| Formula | Space group | Case | Method | Remark | Result | lab value |
|---|---|---|---|---|---|---|
| ordered AlAs₀.₁₂₅P₀.₁₂₅Sb₀.₇₅ | No. 38 | +1.8% shear, axes [001] and [100] | HSE06 hybrid DFT | - | computed lowest direct band-gap energy E_dir 1.409 eV | - |
| PbTaO3 | Pm-3m | at 20 GPa | CHGNet 0.3.0 (machine-learned potential) | - | lowest q = 0 optical phonon frequency ν_opt (minus sign if imaginary) 69.83 cm-1 | - |
| Pb2HfNbO6 | P4/mmm | +1.5% biaxial strain in the (001) plane, other dimensions held | DFT (PBEsol) | - | average nearest-neighbor distance ⟨d_NN⟩ 2.213 Å; distance from hafnium to the closest atom in its first coordination shell 2.066 Å; d_max from Hf to its first coordination shell 2.077 Å | - |
| ordered Cs₀.₅Rb₀.₅I | No. 164 | - | r2SCAN meta-GGA | - | heat of formation -1.8 eV atom⁻¹ | - |
| Nb₂TaP₃ | No. 187 | - | DFT-LDA | doubtful | density of states within about 0.2 eV of the Fermi energy 0.221 states/eV per atom | - |
| NiCuAl3 | I4mm | - | PET-OMat-S (machine-learned potential) | - | C11 142.5 GPa; C12 92.88 GPa; C13 99.06 GPa; C33 122.3 GPa; C44 -33.04 GPa | - |
| marcasite-type FeP₂ | No. 58 | +3% (001) biaxial strain | DFT-LDA | - | total energy per atom referenced to zero strain 35.26 meV atom⁻¹; average in-plane stress (σ_xx + σ_yy)/2 (tensile > 0) 14.84 GPa | - |
| ScTiAl2O6 | R3 | - | DFT (PBEsol) | - | magnetic moment 0.1 μ_B/atom | - |
| GeBiSbTe4 | R3m | +0.8% uniaxial strain along [1-100] | DFT-LDA | - | total energy per atom referenced to zero strain 0.262 meV atom⁻¹; uniaxial normal stress (compression negative) 0.327 GPa | - |
| In3GaSe3S | P3m1 | -1% biaxial strain in the (0001) plane | PBE0@PBE | - | computed energy band gap 1.9 eV | - |
| rock-salt YTe | Fm-3m | - | PET-OMAD-S (machine-learned potential) | - | bulk modulus K 68 GPa | bulk modulus 67 GPa (powder, high-pressure energy-dispersive XRD) |
| BeBaS₂ | No. 156 | - | DFT (PBEsol) | - | hole effective mass m_h* harmonically averaged over directions 0.745 m0 | - |